First-principles data

alpha-lead dioxide (Pbcn), +1% uniaxial strain along [100], other dimensions held | r²SCAN (remark: without LO-TO splitting) | top optical phonon: 613 cm-1; vs measured: unstrained PbO2 (P42/mnm): highest zone-centre phonon = 653 cm⁻¹ (Raman)